First-principles data

| formula | space group | system | theory | remark | result | experiment |
|---|---|---|---|---|---|---|
| TaSiC2 | Pm | - | r²SCAN | - | computed energy band gap 0.00 eV | - |
| intermetallic MnFePtNi | Pmmm | - | r²SCAN | not the ground state | DOS near EF (about ±0.2 eV) 0.771 states/eV per atom; spin polarization near the Fermi level -51.75 %; highest spin moment of any atom 3.580 Bohr magnetons | - |
| La-123 (Cu3LaBa2O7) | - | - | GGA-PBEsol | - | maximum first-shell bond length around oxygen 1.973 angstrom | - |
| PdZnP4 | Pc | -3% uniaxial strain along [001], other dimensions held | GGA-PBEsol | - | electron effective mass m* 0.30 m_e | - |
| cadmium manganese sulfide Cd2MnS3 | Imm2 | +1.5% [010] uniaxial strain | CHGNet 0.3.0+D3(BJ) (machine-learned potential) | - | strain energy per atom 0.297 meV per atom; axial stress under uniaxial loading (tensile positive) 0.269 GPa | - |
| cesium copper chloride CsCu2Cl3 | Cmcm | biaxially strained by +4.5% in the (001) plane | GLLB-SC | - | directionally averaged hole effective mass (harmonic mean) 3.713 m_e | - |
| AgCuB2H8 | P3m1 | - | WC | doubtful: it includes the strain energy of another functional's geometry | enthalpy of formation 0.12 eV atom⁻¹ | - |
| rhombohedral SbI3 | - | pressure: 4 GPa | PBE+D3(BJ) | - | wavenumber of the lowest-lying optical phonon at the Brillouin zone centre (negative if imaginary) 44.54 cm⁻¹; average high-frequency dielectric constant 10.65; mean long-wavelength refractive index 3.264 | SbI3 (R-3) at ambient pressure: electronic permittivity = 5.3 (in the basal plane), refractive index = 2.78 (at 589 nm, 298 K) |
| MoReS2Se2 | Pm | - | DFT-LDA | doubtful: it includes the strain energy of another functional's geometry | enthalpy of formation -0.64 eV atom⁻¹ | - |
| 2H-Ge | - | biaxially strained by +1.2% in the (0001) plane | GGA-PBEsol | - | atomic volume 23.4 A^3/atom | unstrained Ge (Fd-3m): volume = 22.64 Å³/atom (298 K, diffraction) |
| barium zirconium oxide BaZrO3 | I4/mcm | under uniaxial strain of -1.5% in the [001] direction, other dimensions fixed | rigid-ion Morse (force field) | doubtful: the result may have an error that comes from the set-up or the analysis; without LO-TO splitting | highest-frequency Γ mode without LO–TO splitting 899 cm⁻¹ | unstrained BaZrO3 (cubic perovskite, Pm-3m): highest zone-centre phonon = 516 cm⁻¹ (single crystal, infrared reflectivity with Kramers-Kronig analysis) |
| spinel In2CdO4 | - | +1.5% [110] uniaxial strain | GGA-PBE | - | atomic volume 14.6 A^3/atom | unstrained In2CdO4 (Fd-3m): volume = 13.75 Å³/atom (diffraction) |
| tungsten sulfide WS3 | P4/nmm | pressure: 3 GPa | DFT-LDA | - | atomic volume 25.0 A^3/atom | - |
| GeSb2Se4 | - | 2D sheet | HSE06@PBE | doubtful | valence band maximum below the vacuum level 5.07 eV | - |
| intermetallic PrMnCo | Ima2 | - | GGA-PBE | doubtful | total magnetic moment per atom 0.00 μB per atom | - |
| intermetallic NiAl5 | R-3c | - | r2SCAN+rVV10 | - | DOS near EF (about ±0.4 eV) 0.421 states/eV per atom | - |
| MnPdNi2 | Pmmm | - | r²SCAN | - | DOS near EF (about ±0.4 eV) 0.963 states/eV per atom; highest spin moment of any atom 3.551 Bohr magnetons | - |
| intermetallic AgCuIn | Imma | - | MACE-MPA-0 (machine-learned potential) | - | enthalpy of formation 0.05 eV atom⁻¹ | - |
| Y2S2Se | P-3m1 | - | DFT-LDA | - | computed smallest direct gap 1.754 eV | - |
| intermetallic RuFe2Pt | P4/mmm | - | GGA-PBEsol | - | enthalpy of formation -0.01 eV atom⁻¹ | - |
| SnCdTe2 | P-6m2 | at 2 GPa | rev-vdW-DF2 | - | lattice parameter along the a axis 4.373 angstrom; c-axis length 16.82 angstrom; volumetric mass density 5.800 g/cm3; average nearest-neighbor distance ⟨dNN⟩ 2.855 angstrom; minimum distance from Sn to its nearest neighbors 2.975 angstrom; maximum first-shell bond length around tin 2.975 angstrom | - |
| In2PBr | - | 2D sheet, biaxially strained in plane by -1.2% | HSE06@PBE | doubtful: the k-points may have missed a band edge, or a crossing of bands | valence band maximum below the vacuum level 5.66 eV | - |
| ordered Ga0.5Al0.5P | P3m1 | +0.5% [0001] uniaxial strain | r²SCAN | - | directionally averaged hole effective mass (harmonic mean) 0.340 m_e; strain energy per atom 0.288 meV per atom; axial stress under uniaxial loading (tensile positive) 0.897 GPa | - |
| 4H-C | - | -0.8% [0001] uniaxial strain | GW (G₀W₀@PBEsol) | - | computed smallest direct gap 6.947 eV | unstrained C (diamond, Fd-3m): smallest direct gap = 7.12 eV (single crystal, 133 K, reflectance) |